DFT results

tetragonal LiReO4 (space group I-4); r²SCAN; volume: 25 A^3/atom [experiment: LiReO4 (P-1): volume 14.47 Å³/atom (diffraction)]
MgYGaSn (space group Pmmm); r2SCAN+rVV10; density of states within about 0.2 eV of the Fermi energy: 0.385 states/eV per atom; Fermi velocity averaged over the Fermi surface: 7.376 10⁵ m/s
triclinic KB3S5 (space group P1), +1.2% axial strain in the [010] direction; GGA-PBEsol (remark: without LO-TO splitting); highest Γ-point phonon frequency: 957 cm^-1
tetragonal Rh2ZnIn (space group P4/mmm), +1% (110) biaxial strain; r²SCAN; ε_⊥ (normal to the (110) plane): -0.802 %
Ga2SnSi3O11 (space group P1); HSE06+D3(BJ); conduction-band effective mass: 0.58 m_0
Pb4SnSe2Te3 (space group R3m), -1.5% biaxial strain in the (0001) plane; optB86b-vdW; calculated smallest direct gap: 0.417 eV
monoclinic AgPb2Br5 (space group C2/c), pressure: 0.5 GPa; r²SCAN; d_max from Pb to its first coordination shell: 3.518 Å; relative volume change: -1.562 %
tetragonal ZnIn2Se4 (space group P-42m); HISS; C13: 31.73 GPa; C33: 57.75 GPa; C44: 32.06 GPa; ν (Hill average): 0.265; longitudinal sound speed in the polycrystalline material: 3.672 km s⁻¹; polycrystalline transverse sound velocity: 2.076 km s⁻¹
titanite-type CaGe2O5 (space group C2/c), -3% axial strain in the [010] direction; r²SCAN; volume: 11 A^3/atom [experiment: unstrained CaGe2O5 (P1): volume 11.28 Å³/atom (diffraction)]
hexagonal NbNi3 (space group P63/mmc); MACE-MPA-0 (machine-learned potential) (remark: without LO-TO splitting); highest Γ-point phonon frequency: 252 cm^-1
NiLi (space group Pm-3m); HSE12s+SOC (remark: without LO-TO splitting); highest Γ-point phonon frequency: 411 cm^-1
HfSc2Mn3Ge3 (space group Amm2); r²SCAN; volume: 17 A^3/atom
trigonal ScGa2AlN4 (space group P3m1); PBEsol on HSE06 bands + SOC; basal-plane hole mobility at room temperature: 42.38 cm²/Vs; c-axis hole mobility at room temperature: 0.074 cm²/Vs; average μ_h in the strain plane at room temperature: 42.38 cm²/Vs; p-type carrier mobility at room temperature, perpendicular to the plane of applied strain: 0.074 cm²/Vs
rhombohedral Ba2AuN (space group R-3m); LAK; calculated band-gap energy: 1.0 eV
tetragonal InGa2Al3P6 (space group P-4m2), pressure: 0.5 GPa; sX-LDA; calculated smallest direct gap: 1.896 eV
tetragonal BaAg3Ge (space group I4mm); HISS; volume: 24 A^3/atom